ordered Rb0.5Na0.5MgBi [P4mm]
functional: DD-r2SCANH
calculated largest energy gap near the Fermi level: 1.019 eV
calculated E_gap (HOMO-LUMO): 1.019 eV

distrontium stannate (Sr2SnO4) [P42/ncm], Ta replacing Sn, 1 in 4
functional: WC
calculated largest energy gap near the Fermi level: 2.645 eV
calculated E_gap (HOMO-LUMO): 0.000 eV
expt.: undoped Sr2SnO4 (Cmce): optical gap = 4.6 eV (roughly, at an unstated temperature, by optical absorption)

Be2FrBO3F2 [R32], S replacing O, 1 in 12
functional: HSE12
remark: doubtful: the cell isn't fully relaxed
calculated largest energy gap near the Fermi level: 5.901 eV
calculated E_gap (HOMO-LUMO): 5.901 eV

scheelite-type SrMoO4 [I41/a], Ce substituting for Mo, 1 in 4
functional: r2SCAN0
calculated largest energy gap near the Fermi level: 3.020 eV
calculated E_gap (HOMO-LUMO): 1.908 eV
total magnetic moment per cell: 2 μ_B
maximum site-projected spin moment: 0.435 μ_B

Nowotny–Juza lithium zinc arsenide
functional: HSE06
calculated largest energy gap near the Fermi level: 1.599 eV
calculated E_gap (HOMO-LUMO): 1.599 eV
expt.: band gap = 1.51 eV (300 K, optical absorption edge)

wolframite-type gallium orthotantalate, Ag replacing Ta, 1 in 8
functional: r2SCAN
calculated largest energy gap near the Fermi level: 2.845 eV
calculated E_gap (HOMO-LUMO): 1.073 eV
expt.: undoped GaTaO4 (P2/c): band gap = 4.61 eV (powder, diffuse reflectance)

AlB3N4 [P-43m], Ga substituting for B, 1 in 12
functional: mBEEF
calculated largest energy gap near the Fermi level: 4.215 eV
calculated E_gap (HOMO-LUMO): 4.215 eV

rhombohedral perovskite lanthanum gallium oxide, Eu replacing La, 1 in 8
functional: DD-RSH-CAM
remark: doubtful
calculated largest energy gap near the Fermi level: 6.805 eV
expt.: undoped LaGaO3 (orthorhombic perovskite, Pnma): band gap = 4.4 eV

SrBa2Br6 [P31m]
functional: PBEsol0
calculated largest energy gap near the Fermi level: 5.433 eV
calculated E_gap (HOMO-LUMO): 5.433 eV

CaAlB3O7 [Cmme], Zn substituting for Al, 1 in 4
functional: PBEsol
calculated largest energy gap near the Fermi level: 4.858 eV
calculated E_gap (HOMO-LUMO): 0.083 eV

wolframite indium orthotantalate [P2/c]
functional: PBEsol+U
calculated largest energy gap near the Fermi level: 3.609 eV
calculated E_gap (HOMO-LUMO): 3.609 eV

MgCdZn2O4 [Cmmm], neutral Cd-on-Zn antisite, 32-atom cell
functional: r2SCAN
calculated largest energy gap near the Fermi level: 1.473 eV
calculated E_gap (HOMO-LUMO): 1.473 eV

ordered In0.25Ga0.75As [Pm], Al replacing Ga (site 1 of 3), 1 in 12
functional: HSE06
calculated largest energy gap near the Fermi level: 0.899 eV
calculated E_gap (HOMO-LUMO): 0.899 eV
expt.: In0.25Ga0.75As (alloy, F-43m): band gap = 1.18 eV (film, strained on GaAs, optical measurement)

ordered GeSe0.25Te0.75 [Pmc21]
functional: HSE06
calculated largest energy gap near the Fermi level: 0.716 eV
calculated E_gap (HOMO-LUMO): 0.716 eV

MgCN2 [R-3m], Mo substituting for Mg, 1 in 13
functional: r2SCAN
calculated largest energy gap near the Fermi level: 1.505 eV

Zn3S2Se [P-4m2], Br substituting for S (site 2 of 2), 1 in 16
functional: PBEsol
calculated largest energy gap near the Fermi level: 1.471 eV
calculated E_gap (HOMO-LUMO): 0.000 eV

BaNaBO3 [C2/m], N replacing O (site 1 of 2), 1 in 24
functional: r2SCAN
remark: doubtful
calculated largest energy gap near the Fermi level: 2.210 eV

BaO6Br2 [C2/c], neutral missing Ba atom, 36-atom cell
functional: HSE06
remark: doubtful: the moment doesn't fit the electron count, so bands are partly filled on this k-mesh
calculated largest energy gap near the Fermi level: 5.284 eV
calculated E_gap (HOMO-LUMO): 0.000 eV
total magnetic moment per cell: 1 μ_B
maximum site-projected spin moment: 0.184 μ_B

Cs2GeF2Cl4 [I4/mmm], Ga replacing Ge, 1 in 4
functional: PBEsol
calculated largest energy gap near the Fermi level: 2.848 eV
calculated E_gap (HOMO-LUMO): 0.000 eV

ordered Ga0.25Al0.75N [P21]
functional: HSE06
calculated largest energy gap near the Fermi level: 4.966 eV
calculated E_gap (HOMO-LUMO): 4.966 eV
expt.: Ga0.25Al0.75N (alloy, wurtzite, P63mc): band gap = 5.25 eV (film, 300 K, deep-UV photoluminescence)

AgLuCs2Cl6 [Fm-3m]
functional: HSE06
calculated largest energy gap near the Fermi level: 5.343 eV
calculated E_gap (HOMO-LUMO): 5.343 eV

AgAuS4 [P2/c], neutral Ag-on-Au antisite defect, 24-atom cell
functional: HSE06
remark: doubtful
calculated largest energy gap near the Fermi level: 0.473 eV

CaP2N4 [Cc]
functional: LDA
calculated largest energy gap near the Fermi level: 3.443 eV
calculated E_gap (HOMO-LUMO): 3.443 eV

ordered ZnS0.4Te0.6 [I-4m2]
functional: r2SCAN
calculated largest energy gap near the Fermi level: 1.660 eV
calculated E_gap (HOMO-LUMO): 1.660 eV